r2SCAN run on La-In-Sn compound La2In3Sn3 [Pmmm] finished: calculated band gap = 0.0 eV
r2SCAN run on MgRuO4 [P2/c], interstitial Li finished: binding energy of one added Li atom = 3.25 eV, voltage for one added Li atom = 3.25 V, volume that one added Li atom takes up = 4.0 Å³, change of the cell's net moment with one Li atom added = 1 μB
HSE06 run on lanthanum tantalum tungsten oxide (La7Ta3W4O30) [P-1] finished: net moment = 0.0 μB per atom
the study of doping limits (r2SCAN, against HSE06's band edges) run on Tm2MgS4 [Fd-3m] finished: n-type doping limit below the conduction-band bottom = -0.61 eV, p-type doping limit above the valence-band top = 0.58 eV, lower doping limit = -0.61 eV
r2SCAN+rVV10 run on (H3O)4HfRuF12 [P-1] (remark: the magnetic order is undecided) finished: largest atomic moment = 1.16 μB, magnetisation = 0.08 T
r2SCAN run on LiGdMo2O8 (lithium gadolinium double molybdate) [P2/c] finished: bulk modulus = 88 GPa
r2SCAN run on ZnInAsTe (01-12) surface [R3m] (remark: may be polar) finished: surface energy = 0.6 J/m²
r2SCAN run on gallium titanium nitride (Ga2Ti5N3) [R-3m], (01-12) slab finished: work function = 3.7 eV
r2SCAN+rVV10 run on ordered Mg0.125Cd0.875Te [F-43m], neutral V_Cd defect finished: change of the net moment by a vacancy = 0.00 μB
r2SCAN run on erbium cobalt silicide (ErCo2Si2) [I4/mmm] finished: energy of formation = -0.8 eV per atom
a hydrogen-like model (on r2SCAN's band mass) run on chalcopyrite copper aluminum telluride, Cd_Al defect (remark: a hydrogen-like estimate) finished: defect's acceptor level, above the valence-band top = 0.06 eV, defect's deepest level, from the nearer band edge = 0.06 eV
r2SCAN run on trirutile nickel tantalate (110) surface finished: adsorption energy of whole H2 in r2SCAN = -0.26 eV
r2SCAN+U run on scandium vanadium oxide (ScV2O6) [P21/m] finished: shear modulus = 25 GPa, Young's modulus = 66 GPa
r2SCAN run on Hf3GeN [Cmcm] finished: density = 12.82 g/cm³, cohesive energy = 6.77 eV/atom, states at Fermi level = 0.404 per eV per atom
r2SCAN run on Pr2Co2Al [Immm] finished: volume = 21 Å³ per atom [expt.: volume = 20.26 Å³/atom (diffraction)]
r2SCAN run on Li7O2BrCl2 [I4/mmm] finished: net moment = 0.0 μB per atom
the study of doping limits (r2SCAN, against HSE06's band edges) run on Na2SiO3 (disodium metasilicate) [Cmc21] finished: n-type doping limit below the conduction-band bottom = -0.25 eV, p-type doping limit above the valence-band top = 0.32 eV
r2SCAN run on Sc16Mg16Al32F [Fmmm], no spin finished: energy of formation = -0.4 eV per atom
r2SCAN run on Bi15Mg32AsO72 [P3] finished: energy of formation = -2.0 eV per atom
learned potential, on a structure that it relaxed and DFT didn't run on Fe11Si5 [Pm-3m], (110) surface, slab: large finished: adsorption energy of O by a learned potential, on a structure that it relaxed and DFT didn't = -0.737 eV
r2SCAN run on titanium silicide (Ti2Si) [P-62m] finished: net moment = 0.0 μB per atom
r2SCAN run on lithium neodymium titanium oxide (LiNdTiO4) [P4/nmm] (remark: 4f moments left out) finished: net moment = 0.0 μB per atom
the Bethe-Salpeter equation (on r2SCAN's bands) run on PdSe2O5 [C2/c] finished: binding energy of the lowest singlet exciton by the Bethe-Salpeter equation = 1.223 eV, separation of the lowest singlet from the first that isn't dark = 1214 meV, height of the lowest singlet exciton above the lowest triplet = 701.3 meV
r2SCAN+rVV10 run on ZnMoO4 (zinc molybdenum oxide) [P2/c] finished: energy of formation = -2.0 eV per atom [expt.: ZnMoO4 (P-1): formation enthalpy = -1139.7 kJ/mol]
LDA run on yttrium gallium nitride (Y3GaN2) [P63/mmc], (0001) slab finished: surface energy = 1.5 J/m²
r2SCAN+rVV10 run on (NO2)8Au(AsF6)7F6 [P-1] finished: calculated band gap = 3.1 eV
r2SCAN run on Zr-Pd-Au compound ZrPd4Au4 [I4/mmm], (110) slab (remark: on (110), next to Au and Pd) finished: barrier to splitting adsorbed H2S in r2SCAN = 0.41 eV, transition-state energy for splitting H2S in r2SCAN = -0.046 eV
r2SCAN run on Pt2TiSi [Pnma] finished: density = 12.73 g/cm³, energy above competing phases = 79 meV/atom, cohesive energy = 6.08 eV/atom, states at Fermi level = 0.35 per eV per atom
r2SCAN run on Ca2MgO3 [P-3m1], (10-12) surface finished: surface energy = 0.8 J/m²
r2SCAN run on titanium vanadium carbide (Ti5VC5) [C2/m], F_i defect finished: binding energy of one added F atom = 4.29 eV, volume that one added F atom takes up = 2.6 Å³, change of the cell's net moment with one F atom added = 0.00 μB
r2SCAN run on yttrium zirconium molybdenum oxide (Y17Zr6MoO36) [P1] finished: energy of formation = -3.6 eV per atom
r2SCAN run on L12 hafnium trialuminide finished: volume = 17 Å³ per atom